Computed values

Formula; Symmetry; System; Functional; Remark; Result; expt.
pyrochlore-type indium disilicate; -; -; PBEsol; -; theoretical Eg (direct) 2.412 eV; -
mercury selenide; No. 194; -; PBEsol; -; volume 28.1 A^3/atom; HgSe (F-43m): volume = 27.98 Å³/atom (diffraction)
Pb3SnSe2Te2; No. 160; -; r2SCAN; doubtful; hole eff. mass (directional harmonic avg.) 0.110 mₑ; -
ordered Be3Cd0.5Hg0.5Se4; No. 216; lattice parameters set to Be6CdHgS8 values; HSE06; -; "avg. NN distance rNN 2.193 angstrom; mean radius of the first coordination shell around the selenium site 2.197 angstrom"; -
TaMo; Pm-3m; -; PBEsol+DMFT; -; "maximum long-time d-shell magnetic moment in the paramagnetic phase 0.036 Bohr magnetons; instantaneous d-shell moment (maximum over sites) 1.726 Bohr magnetons; quasiparticle mass enhancement 1/Z 1.059"; -
LiAgC2N2; R-3m; -; r2SCAN; -; electron effective mass m* 0.49 mₑ; -
Mo2ReSnS8; No. 38; -; HSEsol; doubtful: it includes the strain energy of another functional's geometry; relative energy vs. the Pmm2 ordering with 57% heteroatomic pairs -8.946 meV atom⁻¹; -
FeSi5; I4/mcm; -; CHGNet 0.3.0 (machine-learned potential); -; volume 13.2 A^3/atom; -
Ge4Sb2S7; No. 166; uniaxial strain ε = -1% along [1-100]; rev-vdW-DF2; doubtful; hole eff. mass (directional harmonic avg.) 0.206 mₑ; -
Ta3Co4Ge4; Immm; -; LDA; -; density of electronic states g(E) within roughly 0.4 eV on either side of the Fermi level 0.606 states/eV per atom; -
GeSi6C; No. 38; -; PBEsol; -; density of electronic states g(E) within roughly 0.2 eV on either side of the Fermi level 0.126 states/eV per atom; -
TaCu3Al2; P63/mmc; -; r2SCAN; -; volume 13.6 A^3/atom; -
A15 trivanadium silicide; No. 223; uniaxial strain ε = +0.75% along [111]; r2SCAN; -; volume 12.9 A^3/atom; unstrained V3Si (Pm-3n): volume = 13.15 Å³/atom (diffraction)
PbTaNO2; No. 123; lattice parameters set to BaTaNO2 values; SCAN; doubtful; electron effective mass m* 0.51 mₑ; -
Al3N2As; No. 119; ε_biax = -1.5% in the (001) plane; PBEsol; -; lowest optical phonon frequency at Γ (imaginary shown as negative) 127.0 1/cm; -
fcc titanium; -; -; LDA; -; "elastic constant C44 57.78 GPa; Poisson's ratio (Voigt–Reuss–Hill average) 0.376; speed of sound (longitudinal, polycrystalline) 5.815 km/s; polycrystalline transverse sound velocity 2.595 km/s; Debye temperature ΘD from the average sound velocity 345.8 K"; "Ti (P63/mmc): Poisson's ratio = 0.32 (polycrystal, 295 K), longitudinal speed of sound = 6.07 km/s (polycrystal, 295 K); Ti (hexagonal, P63/mmc): Debye temperature = 426 K (approximate); Ti (phase not stated): transverse speed of sound = 3125 m/s, or 3.125 km/s (polycrystal, 293 K, isotropic, unbounded solid)"
Hf2VSe4Te2; P3m1; -; rev-vdW-DF2; -; "density 7.033 g cm⁻³; avg. NN distance rNN 2.698 angstrom; unit-cell edge length a 3.629 angstrom; c-axis lattice parameter 20.27 angstrom; Hf-site bond length averaged over the 6 nearest neighbours 2.688 angstrom"; -
TiSiP; No. 129; -; HSE06; -; density of electronic states g(E) within roughly 0.2 eV on either side of the Fermi level 0.255 states/eV per atom; -
WMo2Te6; No. 12; -; rev-vdW-DF2; -; density of electronic states g(E) within roughly 0.2 eV on either side of the Fermi level 0.539 states/eV per atom; -
BaNiCl6; R-3m; at 4 GPa; BEEF-vdW; -; volume 22.9 A^3/atom; -
BeCaO2; No. 122; -; TM; -; E_form -2.75 eV/atom; -
TaSi5CGe5; No. 156; -; r2SCAN; -; "density 4.854 g cm⁻³; avg. NN distance rNN 2.283 angstrom; unit-cell edge length a 3.761 angstrom; c-axis lattice parameter 19.45 angstrom; Ta-site bond length averaged over the 4 nearest neighbours 2.534 angstrom"; -
Ca5PdAg4; No. 123; -; HSE06; without LO-TO splitting; maximum zone-center phonon frequency (no LO-TO splitting) 211 1/cm; -
SrScAgTe3; No. 11; -; PBEsol; without LO-TO splitting; maximum zone-center phonon frequency (no LO-TO splitting) 228 1/cm; -